Simulation summary

formula; space group; system; functional; remark; result; experimental value
MnZn; Pm-3m, #221; neutral antisite Zn on the Mn sublattice, cell size N_atoms = 32; DFT-PBEsol; -; "mean density of states in a window of roughly ±0.4 eV centred on EF 0.603 states/eV per atom; spin polarisation in the vicinity of the Fermi level -33.03 %; net μ_spin per cell 41.98 Bohr magnetons; largest atomic spin magnetic moment 3.015 Bohr magnetons"; -
HfSnS4; Imma; (110) surface, 5.2 Å film; HSE06@PBE; -; calculated minimum vertical band gap 2.199 eV; -
PtRu; P-6m2, #187; (11-20)-oriented surface, 6.9-Å-thick slab; PET-OMat-S (machine-learned potential); -; surface energy 2.32 J/m²; -
AuIrMn2; P4/mmm, #123; (110)-oriented surface, 4.0-Å-thick slab; DFT-PBE; not the ground state; WF 4.39 eV; -
WMo2; P-3m1; (0001) surface, 13.6 Å film; DFT (LDA); doubtful: it includes the strain energy of another functional's geometry; surface energy 3.51 J/m²; -
CN2Ti3; Immm, #71; (001)-oriented surface, 9.0-Å-thick slab; DFT (r2SCAN); doubtful: it includes the strain energy of another functional's geometry; surface energy 2.89 J/m²; -
CoNiPt2; I4/mmm, #139; -; DFT (r2SCAN); -; net spin moment 0.97 μB/atom; -
Si; Ia-3, #206; -; DFT-PBE; -; "cell length a 6.657 Å; density 2.529 g/cm3; average nearest-neighbor distance 2.339 Å; mean nearest-neighbour (NN) distance of silicon for a coordination number of 4 2.381 Å"; a = 6.636 Å (Si(III), cI16, metastable phase made under pressure), density 2.559 g/cm³ (Si-III (gamma), cubic, metastable, after pressure release)
ClCsITl; P4mm, #99; (110)-oriented surface, 13.7-Å-thick slab; DFT-PBEsol; -; calculated VBM–CBM gap 2.87 eV; -
BiNaS2; R-3m, #166; (11-20)-oriented surface, 6.0-Å-thick slab; DFT-PBEsol; -; calculated VBM–CBM gap 0.51 eV; BiNaS2 (alloy, Fm-3m): band gap 1.4 eV (nanostructure, optical absorption)
HfSi4Ta; Pmma, #51; -; DFT (LDA); -; mean density of states in a window of roughly ±0.4 eV centred on EF 0.384 states/eV per atom; -
CuPt-ordered Ga0.5Al0.5As; -; Ge-for-Ga substitution, substituted fraction x = 1/7; DFT (r2SCAN); -; "cell length a 4.021 Å; c-axis lattice parameter 19.77 Å; average nearest-neighbor distance at the 4-coordinate dopant site 2.505 Å; relative change in mean atomic volume 1.090 %"; -
Al3Ir; P63/mmc, #194; Zn-for-Al substitution (3-fold site), doped with 4.17% zinc; LAK; -; mean density of states in a window of roughly ±0.4 eV centred on EF 0.155 states/eV per atom; -
MoS2TaTe2; P-6m2, #187; Ga-for-Mo substitution, substituted fraction x = 1/4; PET-MAD-S 1.6 (machine-learned potential); doubtful: it includes the strain energy of another functional's geometry; substitution energy 3.08 eV; -
HfSSe; P-3m1, #164; P-for-S substitution, doped with 12.5% phosphorus; rev-vdW-DF2; doubtful; "net μ_spin per cell 0.208 Bohr magnetons; largest atomic spin magnetic moment 0.028 Bohr magnetons"; -
WMoSi4; C2/m; (100) surface, 8.1 Å film; DFT-PBE; -; WF 4.54 eV; -
CdTe; -; (110)-oriented surface, 11.5-Å-thick slab; Stillinger-Weber (force field); doubtful: this method may have relaxed the cell to another structure than the given one; surface energy 0.59 J/m²; -
beta-cristobalite O2Si; I-42d, #122; (110)-oriented surface, 10.7-Å-thick slab; DFT-PBE; -; "average nearest-neighbor distance 1.602 Å; extent of the slab's atomic coordinates along the surface normal 10.14 Å; minimum distance between any two atoms 1.527 Å"; -
GaIn3Se3Te; Cm, #8; -; PET-OMAD-S+D3(BJ) (machine-learned potential); -; compression modulus 34 GPa; -
O4ScTa; I-4m2, #119; -; DFT (LDA); -; "calculated max. energy gap near EF 2.766 eV; calculated ε(lowest unoccupied) − ε(highest occupied) 2.766 eV"; -
NbWTe2Se2; -; sheet; DFT-PBEsol; -; calculated VBM–CBM gap 0.00 eV; -
PtSTe; P-3m1, #164; neutral antisite S on the Pt sublattice (next to 6 S), 24-site supercell, all Δμ = 0 relative to the elemental phases; DFT (LDA); doubtful: it includes the strain energy of another functional's geometry; formation energy 1.61 eV; -
GaAlO3; R-3; (0001) surface, 13.3 Å film; DFT-PBEsol; -; ionization potential 6.65 eV; -
Ca2GeSiSr2; Pmn21, #31; Y-for-Ca substitution (next to 1 Ge and 3 Si), substituted fraction x = 1/8; DFT-PBEsol; -; "calculated max. energy gap near EF 0.365 eV; calculated ε(lowest unoccupied) − ε(highest occupied) 0.000 eV"; -